Task: estimate the DFT (LDA) result for CrAu3 (Pm-3m) (+2% biaxial strain in the (001) plane, other dimensions held).
Answer: magnetic moment per atom 1.11 μB per atom

Task: estimate the optB88-vdW result for Hf3Cr2C2N3 (R3m, No. 160).
Answer: magnetic moment per atom 0.35 μB per atom

Task: estimate the WC result for the Hf-Mn-Ga compound HfMn3Ga8 (P3m1, No. 156) (at 3 GPa).
Answer: magnetic moment per atom 0.83 μB per atom

Task: estimate the DFT (r2SCAN) result for BaLaFeRuO6 (P-42c, No. 112).
Answer: magnetic moment per atom 0.70 μB per atom

Task: estimate the optB88-vdW result for the Ti-Fe-Pt compound Ti2FePt9 (P4/mmm, No. 123) (remark: not the ground state).
Answer: magnetic moment per atom 0.40 μB per atom

Q: What does SCAN give for β-manganese monoboride (-0.75% biaxial strain in the (010) plane)?
A: The magnetic moment per atom is 1.03 μB per atom.
When unstrained MnB (Pnma) is measured, the saturation moment per atom is 0.9182 μB (powder, magnetometry).

Task: estimate the DFT (r2SCAN) result for PbRuO3 (lead ruthenium oxide) (Pnma, No. 62) (at 8 GPa).
Answer: magnetic moment per atom 0.39 μB per atom

Task: estimate the optB88-vdW result for the Sc-Mn-Co compound Sc2MnCo3 (Cmmm, No. 65).
Answer: magnetic moment per atom 0.75 μB per atom

Task: estimate the DFT (LDA) result for UAu2Si2 (uranium gold silicide) (I4/mmm, No. 139).
Answer: magnetic moment per atom 0.00 μB per atom

Task: estimate the DFT (r2SCAN) result for potassium manganese trichloride (KMnCl3) (Pm-3m, No. 221).
Answer: magnetic moment per atom 0.00 μB per atom

Task: estimate the hybrid DFT (HSE06) result for CoPtAs (F-43m).
Answer: magnetic moment per atom 0.49 μB per atom

Q: What does hybrid DFT (HSE06) give for Mg4CeNdSi4 (magnesium cerium neodymium silicide) (I4/mmm, No. 139)?
A: The magnetic moment per atom is 0.41 μB per atom.

Q: What does PBEsol+SOC give for the Au-Ag-Co-In compound AuAgCo2In2 (P3m1, No. 156)?
A: The magnetic moment per atom is 0.35 μB per atom.

Task: estimate the DFT-PBEsol result for the Fe-Sn compound Fe5Sn (Cmmm, No. 65).
Answer: magnetic moment per atom 1.84 μB per atom

Q: What does DFT-PBEsol give for americium(IV) oxide (AmO2) (Fm-3m, No. 225) (+2.25% biaxial strain in the (001) plane)?
A: The magnetic moment per atom is 1.67 μB per atom.

Q: What does DFT (LDA) give for Sc2Mn4SiGeC2 (Amm2, No. 38) (+4.5% shear strain between [100] and [001])?
A: The magnetic moment per atom is 0.56 μB per atom.